According to LDA, PbGe (#216) (lattice fixed to that of SnGe) has a calculated energy gap of 0.00 eV.
At the PET-OMat-S (machine-learned potential) level, Ti4NbN5 (R-3m) shows an average volume per atom of 9.9 Å³/atom.
According to GLLB-SC, Ga2B3N3P2 (Cm) has a calculated lowest direct band-gap energy E_dir of 2.469 eV.
At the CHGNet 0.3.0 (machine-learned potential) level, ordered GaP0.5As0.5 (#156) (remark: without LO-TO splitting) shows an ω_max(Γ) of 259 cm^-1.
According to LAK, a 2D sheet of ZrSnS2Se2 (-2% uniaxial strain along the shortest lattice vector) (remark: doubtful) has an electron affinity (EA) of 6.16 eV.
According to GGA-PBE, La2ZnTi3O10 (#119) has a unit cell dimension a of 3.840 Å, a unit cell dimension c of 27.40 Å, a D_calc of 5.316 g cm⁻³, an average nearest-neighbor distance ⟨dNN⟩ of 1.989 Å, a shortest La–X distance (X in the first shell) of 2.511 Å and a longest center-to-vertex distance in the La coordination polyhedron of 2.928 Å.
According to GGA-PBE, ZrTa2 (#227) has an average volume per atom of 20.4 Å³/atom.
At the MACE-MPA-0 (machine-learned potential) level, TiSi6C7 (R3m) (-0.75% biaxial strain in the (0001) plane) shows an E_strained − E_unstrained of 1.904 meV per atom and an average in-plane stress (tensile positive) of -3.736 GPa.
At the HSE06@PBE level, perovskite MgGeO3 shows a calculated lowest direct band-gap energy E_dir of 4.687 eV. As measured, MgGeO3 (Pbca) has an optical gap of 5.68 eV (polycrystal, 295 K, diffuse reflectance).
At the GGA-PBEsol level, GaZnInO4 (R3m) (at 7.5 GPa) shows an average volume per atom of 11.2 Å³/atom.
At the r²SCAN+D3(BJ) level, NaCl-type LuS shows an average volume per atom of 18.9 Å³/atom. Measurements on it find a volume of 19.21 Å³/atom (diffraction).
At the GGA-PBE level, ScAl3O6 (#146) shows an average electron effective mass of 2.62 m0.
At the GGA-PBE level, TaMo3C4 (Cmmm) (on the lattice of TaNb3C4) shows an average DOS within approximately ±0.2 eV of the Fermi level of 0.605 states/eV per atom.
According to r²SCAN, LuTaO4 (Pmn21) (on the lattice of ScTaO4) (remark: doubtful) has an orientationally averaged effective hole mass (harmonic average) of 2.582 m0.
At the PBE0@PBE level, YBi2O4Cl (#123) ((110) in-plane biaxial strain of +2.25%, no out-of-plane cell relaxation) shows a calculated energy gap of 3.06 eV. Experimentally, YBi2O4Cl (P4/mmm) has an optical gap of 2.5 eV (from a Tauc plot that assumes an indirect gap, at an unstated temperature, by diffuse reflectance, on a powder).
At the GGA-PBE level, Ta3IrSi4 (#6) (remark: doubtful: it includes the strain energy of another functional's geometry) shows an enthalpy of formation of -0.32 eV per atom.